First-principles data

According to PET-OMat-S (machine-learned potential), Al2Mn3Ta3 [R3m] has an elastic stiffness c44 of 61.35 GPa, an isotropic Poisson ratio (VRH) of 0.344, a speed of sound (longitudinal, polycrystalline) of 4.634 km s⁻¹, a polycrystalline transverse sound velocity of 2.257 km s⁻¹ and a Debye temperature ΘD from the average sound velocity of 308.7 K.

As measured, unstrained BN (F-43m) has an electronic permittivity of 4.5. According to PBEsol, wurtzite BN (uniaxial [11-20] strain of -1.5%) has a lowest q = 0 optical phonon frequency ν_opt (minus sign if imaginary) of 468.7 cm-1 and a one-third of the trace of the high-frequency dielectric tensor of 4.639.

At the HSE06 level, SnLi8O6 [P63cm] shows a theoretical minimum direct band gap of 4.239 eV.

At the PBE+U level, PtFeF4 [I4/mcm] shows a net magnetization of 0.00 μB per atom.

According to PBE, SnPbO3 [Pm-3m] (at the lattice parameters of BaSnO3) has a VRH shear modulus G of 69.93 GPa, an E_VRH of 174.7 GPa, an elastic stiffness c11 of 208.7 GPa, an elastic stiffness c12 of 69.60 GPa and an elastic stiffness c44 of 70.19 GPa.

At the r2SCAN+rVV10 level, Sn4ZrS8Se2 [P3m1] (ε_biax = +1.5% in the (0001) plane) shows a hole effective mass (harmonic mean over directions) of 0.715 mₑ.

According to PBE+U, Cr2Sb2Al2O9 [Pbam] has a mean atomic volume of 12.9 A^3/atom.

According to PET-OMat-S+D3(BJ) (machine-learned potential), Li2Cs2SiO4 [P-1] (ε_biax = -3.6% in the (100) plane) has a mean atomic volume of 15.2 A^3/atom.

At the rVV10 level, AuSb2GaTe5 [P-3m1] (P-3m1-ordered, unlike-pair fraction 33%) shows a mean atomic volume of 30.3 A^3/atom.

At the WC level, Ag2BaSe2 [I4/mmm] shows a B0 of 58 GPa.

At the PBE+D3(BJ) level, Cr2SSe [P4mm] shows a mean atomic volume of 17.0 A^3/atom.

According to PBEsol, Zn2Co2Ru2SiGe [P-4m2] ([100]–[001] shear strain: +2.25%) (remark: doubtful) has an average DOS within approximately ±0.2 eV of the Fermi level of 0.391 states/eV per atom.

According to r2SCAN+D3(BJ), cubic PbCsF3 has a theoretical bandgap of 3.13 eV.

According to PBE, Cr21Mo2B6 [Fm-3m] has a unit-cell parameter a of 10.77 angstrom.

At the PBEsol level, Al4Ni3Co [Im-3m] (ε_biax = -1% in the (001) plane) shows a net magnetization of 0.09 μB per atom.

At the SevenNet-0 (machine-learned potential) level, FeAuNi2 [R-3m] shows a VRH shear modulus G of 25.89 GPa, an E_VRH of 73.05 GPa, an elastic stiffness c11 of 222.2 GPa, an elastic stiffness c12 of 151.5 GPa, an elastic stiffness c13 of 83.62 GPa and an elastic stiffness c33 of 176.2 GPa.